MnCoTe2 [Pmma] by SevenNet-l3i5 (machine-learned potential) -> E_f 0.0 eV/atom
BC8 elemental silicon by GFN1-xTB (tight binding) -> transverse sound velocity v_t of the polycrystalline aggregate 4.240 km s⁻¹, Debye temperature from elastic constants 515.5 K [lab value: Debye temperature = 517 K (polycrystal, calorimetric, low-temperature heat capacity); Si (diamond, Fd-3m): transverse speed of sound = 5845 m/s, or 5.845 km/s (298 K)]
monoclinic InSe [C2/m], at 1.5 GPa by GW (G₀W₀@PBEsol) -> calculated energy gap 0.5 eV [lab value: InSe (ε and β) at ambient pressure: band gap = 1.25 eV (298 K, direct, approximate)]
SnGeSiS6 [Cc], -1% biaxial strain in the (001) plane by PBE -> strain energy 0.671 meV/atom, avg. in-plane stress (+ = tension) -0.323 GPa
GeSi2N4 [Cc], -1% uniaxial strain along [001] by MACE-MPA-0 (machine-learned potential) -> strain energy 1.406 meV/atom, uniaxial stress (tension positive) -4.367 GPa
HfWSe4, 2D sheet by PET-MAD-S 1.6 (machine-learned potential) -> E_f -0.9 eV/atom
zinc-blende vanadium(III) nitride [F-43m] by PBE (remark: not the ground state; doubtful) -> largest local magnetic moment (spin contribution) 0.575 Bohr magnetons
rock-salt lead monoselenide [Fm-3m] by PBEsol -> calculated smallest direct gap 0.171 eV [lab value: smallest direct gap = 0.29 eV (rocksalt, 300 K, direct)]
BaMnSbBi [I4/mmm] by PBE -> net magnetization 0.0 Bohr magnetons per atom
Sn2WMoS8 [Pmm2] by PBE -> electronic DOS in a window of about ±0.4 eV centered on the Fermi energy 0.323 states/eV per atom
carbon, 2D sheet, +0.5% uniaxial strain in its plane, at right angles to a shortest lattice vector by PBE -> lowest zone-centre optic mode frequency (negative when imaginary) 874.7 1/cm
indium monoiodide [Pm-3m] by PBE -> mean atomic volume 38 Å³ per atom [lab value: InI (Cmcm): volume = 37.35 Å³/atom (diffraction)]